First-principles data

Crystal  Space group  System  Method  Result  experiment
Hf3N2O3  Cmcm  -  r2SCAN meta-GGA  calculated lowest direct band-gap energy E_dir 3.878 eV  -
β-InSe  P6_3/mmc, No. 194  uniaxially strained by +1% along [11-20]  HSE06+D3  calculated lowest direct band-gap energy E_dir 1.195 eV  unstrained InSe (P63/mmc): band gap 1.34 eV (single crystal, 17 K, optical absorption edge)
InGa2Te2Se  Cm, No. 8  +3% isotropic strain within the (001) plane  rVV10  calculated lowest direct band-gap energy E_dir 0.500 eV  -
ordered Ga0.2Al0.8N  Immm, No. 71  -  DFT-LDA  calculated lowest direct band-gap energy E_dir 3.251 eV  -
ZnAl4Sb4S  R3m, No. 160  [0001]–[1-100] shear strain: +1.12%  HSE06 hybrid DFT  calculated lowest direct band-gap energy E_dir 1.089 eV; strain energy per atom 0.299 meV atom⁻¹; shearing stress 0.308 GPa  -
Pb2SnSTe2  P3m1, No. 156  +1.6% equibiaxial strain in (0001), other strain components zero  HSE06 hybrid DFT  calculated lowest direct band-gap energy E_dir 0.905 eV; strain energy per atom 4.574 meV atom⁻¹; average in-plane normal stress (+ tensile, − compressive) 1.439 GPa  -
LiLuC2O6  R-3, No. 148  uniaxially strained by +0.8% along [0001]  CAM-B3LYP  calculated lowest direct band-gap energy E_dir 10.50 eV  -
Rb2YScSe4  P2/m, No. 10  ε = +2.4% along [001], all other strain components zero  evGW@r2SCAN  calculated lowest direct band-gap energy E_dir 3.843 eV  -
BeZn3S2Se2  Cmm2, No. 35  -  DFT (PBEsol)  calculated lowest direct band-gap energy E_dir 2.107 eV  -
Sc4Se3STe2  C2, No. 5  -  DFT-LDA  calculated lowest direct band-gap energy E_dir 0.666 eV  -
Cs2GeCl5Br  I4mm, No. 107  ε = +1.6% along [110], all other strain components zero  HISS  calculated lowest direct band-gap energy E_dir 3.873 eV; strain energy per atom 0.391 meV atom⁻¹; σ_uniaxial (tensile > 0) 0.242 GPa  -
In5P4Sb  Imm2  -2.4% biaxial strain in the (100) plane  HISS+SOC  calculated lowest direct band-gap energy E_dir 1.338 eV; strain energy per atom 13.79 meV atom⁻¹; average in-plane normal stress (+ tensile, − compressive) -3.480 GPa  -
RuSi  F-43m  -  r2SCAN-L  calculated lowest direct band-gap energy E_dir 0.400 eV  RuSi (P213): band gap 0.31 eV (activated resistivity)
CaN2Cl2  C2/m, No. 12  +2.4% isotropic strain within the (001) plane  GW (G₀W₀@PBEsol)  calculated lowest direct band-gap energy E_dir 9.416 eV  -
CaAlAsO  P6_3mc, No. 186  -  DFT-LDA  calculated lowest direct band-gap energy E_dir 2.249 eV  -
Y6C3Se2S  C2/m, No. 12  +0.5% isotropic strain within the (001) plane  HSE06 hybrid DFT  calculated lowest direct band-gap energy E_dir 0.860 eV  -
MgCd2Sn2Te5  I-4m2, No. 119  -  HISS  calculated lowest direct band-gap energy E_dir 1.238 eV; hole effective mass mh* harmonically averaged over directions 0.538 m_e  -
Sc4SSeTe4  Pm  -  HSE06+D3(BJ)  calculated lowest direct band-gap energy E_dir 1.351 eV  -
FeB2  Pnma, No. 62  pressurized to 5 GPa  HSE06 hybrid DFT  calculated lowest direct band-gap energy E_dir 1.437 eV  -
Ca6ZrSe8  Fm-3m, No. 225  +1.2% isotropic strain within the (111) plane  DFT (PBEsol)  calculated lowest direct band-gap energy E_dir 1.489 eV  -
KLaSi2O6  Fm-3m, No. 225  -  PBEsol+U  calculated lowest direct band-gap energy E_dir 2.915 eV  -
Pb3Sn3SeS5  Cm  +0.75% biaxial strain in the (100) plane  DFT (PBEsol)  calculated lowest direct band-gap energy E_dir 0.543 eV  -
Li2TeIBr5  Cm  +2% uniaxial strain along [100]  ωB97X  calculated lowest direct band-gap energy E_dir 6.688 eV  -
orthorhombic tridymite (SiO2)  C222_1, No. 20  -  B3LYP  calculated lowest direct band-gap energy E_dir 7.640 eV  SiO2 (P42/mnm): optical gap 8.75 eV (single crystal, 290 K, optical absorption threshold)
Mg2GeO4  Imma, No. 74  pressurized to 4 GPa  rev-vdW-DF2  calculated lowest direct band-gap energy E_dir 3.257 eV  Mg2GeO4 (spinel, Fd-3m): optical gap 5.1 eV (film, spectroscopic ellipsometry)
wurtzite BeO  P63mc  -  DFT-LDA  calculated lowest direct band-gap energy E_dir 7.739 eV  band gap 10.6 eV
wurtzite ZnS  P6_3mc, No. 186  [0001]–[11-20] shear strain: +1.5%  DD-PBE0  calculated lowest direct band-gap energy E_dir 3.466 eV  unstrained ZnS (2H, P63mc): band gap 3.91 eV (2 K, gap at Gamma)
Pb3MgS2Se2  R-3m, No. 166  -  HISS+SOC  calculated lowest direct band-gap energy E_dir 0.732 eV  -
CuNbO3  C2/m  -  HLE17  calculated lowest direct band-gap energy E_dir 1.274 eV  smallest direct gap 2.09 eV (powder, diffuse reflectance)
PbO  I4/m  +2.4% shear strain between [100] and [001]  mBJ  calculated lowest direct band-gap energy E_dir 2.283 eV  unstrained PbO (P4/nmm): smallest direct gap 2.84 eV (300 K, optical absorption)
Cu2ZnBr4  P-42m, No. 111  -  GFN1-xTB (tight binding)  calculated lowest direct band-gap energy E_dir 2.697 eV  -
stannite Cu2HgSnTe4  -  -  HSE06 hybrid DFT  calculated lowest direct band-gap energy E_dir 0.366 eV  -